Computed values

formula  space group  system  method  remark  V/N [A^3/atom]  experiment
Fe6In2SnSb  P-6m2  spins ferromagnetic  DFT (PBEsol)  -  15.9  -
NbNi₈  No. 139  +1.5% (100) biaxial strain  DFT (PBEsol)  -  11.2  -
Y₃TiCo₈  No. 160  -  DFT (PBEsol)  -  13.9  -
Cu₃AsCl₃  No. 6  -  HSE06 hybrid DFT  -  21.9  -
Ru₄Co₅  No. 139  -  r2SCAN meta-GGA  -  12.4  -
Sc₂Pt₈P  No. 123  4.5 GPa  MACE-MPA-0 (machine-learned potential)  -  15.6  -
V₃Si₅C₈  No. 156  -  DFT (PBEsol)  -  10.8  -
SnPt4S3Se7  P3m1  -1.5% biaxial strain in the (0001) plane  HSE06+D3  -  21.1  -
TiRhCoGa  No. 216  -  SevenNet-0 (machine-learned potential)  not the ground state  13.7  -
Mn2PtAl3  Pmmm  spins up-up-down-down  HISS  doubtful: it relaxed to a cell whose proportions differ from the given one's by over 8%  15.1  -
NaFeP  No. 129  -  vdW-DF-cx  -  16.0  -
PbHg2Zn2Se5  R3m  -  r2SCAN+rVV10  -  27.7  -
Sc₄Ag₂CuAl  No. 166  -  DFT (PBEsol)  -  18.6  -
Sc₂In₃BN₆  No. 156  -  r2SCAN meta-GGA  -  11.1  -
stannite-type CuMn₂InSe₄  -  uniaxial [110] strain of -1%  r2SCAN+rVV10  -  24.2  -
SrVNiAs₂  No. 119  -  MACE-MPA-0 (machine-learned potential)  -  20.0  -
Mn₃Co₄Ge  No. 65  -  DFT (PBEsol)  doubtful: it relaxed to a cell whose proportions differ from the given one's by over 8%  11.2  -
InGa₆P₄Sb₃  No. 8  -  SevenNet-l3i5 (machine-learned potential)  -  25.0  -
UPS  No. 139  -  DFT (PBEsol)  -  17.7  UPS (P4/nmm): volume 19.34 Å³/atom (diffraction)
Ca2Ag2STeF2  P4mm  -  rev-vdW-DF2  -  18.7  -
CoB (cobalt monoboride)  No. 62  +0.75% (100) biaxial strain  r2SCAN meta-GGA  -  7.6  unstrained CoB (Pnma): volume 7.86 Å³/atom (diffraction)
GaS (gallium monosulfide)  No. 166  4 GPa  MACE-MPA-0+D3(BJ) (machine-learned potential)  -  19.8  GaS (P63/mmc) at ambient pressure: volume 21.57 Å³/atom (diffraction)
CaPt₂GaPb  No. 129  -2.4% (001) biaxial strain  r2SCAN meta-GGA  -  20.8  -
Y₄Co₂Sn₅  No. 12  -0.5% (010) biaxial strain  DFT (PBEsol)  -  22.3  -